Simulation summary

rock-salt CsF (space group Fm-3m); PBEsol; V/N 26.3 Å³ per atom [observed: volume = 27.11 Å³/atom (diffraction)]
Br3ClNa4 (space group Pm-3m); optB88-vdW; V/N 25.7 Å³ per atom
AlInN3Y (space group Imm2); PBEsol; V/N 11.8 Å³ per atom
SrAl2PbO6 (space group I-42m); r2SCAN; V/N 10.6 Å³ per atom
rock-salt tin monotelluride; vdW-DF-cx; V/N 32.2 Å³ per atom [observed: volume = 31.45 Å³/atom (diffraction)]
GeMnSeTe (space group R3m); PBE (remark: not the ground state); V/N 24.1 Å³ per atom
Hf2Sn2PtS10 (space group P3m1); rev-vdW-DF2; V/N 21.8 Å³ per atom
F8MnNi3 (space group P2/m), -1.6% equibiaxial strain in (001); PBEsol; V/N 11.2 Å³ per atom
Cd2S4SeZn3 (space group R3m); WC; V/N 21.9 Å³ per atom
Ga3PAs2 (space group P3m1); PBEsol; V/N 21.8 Å³ per atom
KO6Ti2Y (space group P4/mmm), under an applied pressure of 6 GPa; MACE-MPA-0 (machine-learned potential); V/N 11.5 Å³ per atom
Al2GaSb3 (space group P3m1); PBEsol; V/N 29.1 Å³ per atom
B3GaN2P2 (space group P-6m2); LDA; V/N 13.2 Å³ per atom
Ga5PAs4 (space group R3m), +2% biaxial strain in the (0001) plane; GFN1-xTB (tight binding); V/N 24.4 Å³ per atom
InGaAs2 (space group P3m1); MACE-MPA-0 (machine-learned potential); V/N 26.8 Å³ per atom
Se2Te (space group P43212), -1% equibiaxial strain in (110); PET-OMAD-S (machine-learned potential); V/N 28.6 Å³ per atom
MgO2Sn (space group Pm), under an applied pressure of 16 GPa; MACE-MPA-0+D3(BJ) (machine-learned potential); V/N 12.8 Å³ per atom
Pb2SeTe (space group C2/m); rev-vdW-DF2; V/N 31.4 Å³ per atom
Li3SbTe4 (space group Fmm2); PET-OMat-S (machine-learned potential); V/N 33.0 Å³ per atom
Mn3Pt (space group Pm-3m); PBEsol (remark: not the ground state); V/N 11.6 Å³ per atom
AgCu (space group P3m1); LDA; V/N 13.6 Å³ per atom
Al6GaN7 (space group R3m), +3% equibiaxial strain in (0001); PBEsol; V/N 11.1 Å³ per atom
Pb2SSe (space group R3m); PET-OMat-S (machine-learned potential) (remark: doubtful: it relaxed to a cell whose proportions differ from the given one's by over 8%); V/N 37.4 Å³ per atom
Ge9Sn (space group R3m), -2.4% axial strain in the [1-100] direction; SevenNet-0 (machine-learned potential); V/N 24.9 Å³ per atom
3R-calcium disilicide (space group R-3m); PBE; V/N 22.5 Å³ per atom [observed: CaSi2 (P-3m1): volume = 22.25 Å³/atom (diffraction)]
Pt3Se10Ti2 (space group P-3m1); GFN1-xTB (tight binding); V/N 18.7 Å³ per atom
Mn2O8SSe (space group Amm2), +2% equibiaxial strain in (001); PBE; V/N 13.5 Å³ per atom
MgO4Zn3 (space group P3m1), +2.4% equibiaxial strain in (11-20); optB88-vdW; V/N 12.5 Å³ per atom
CoNiPt (space group Imm2), +1.5% axial strain in the [100] direction; CHGNet 0.3.0 (machine-learned potential); V/N 12.6 Å³ per atom
Cd2SSe (space group Cm), -0.5% biaxial strain in the (100) plane; PBE; V/N 27.6 Å³ per atom
MoTe4W (space group P-6m2); PBE+D3(BJ); V/N 24.2 Å³ per atom
HfMoO8Ti2 (space group Cmmm); PBEsol; V/N 11.1 Å³ per atom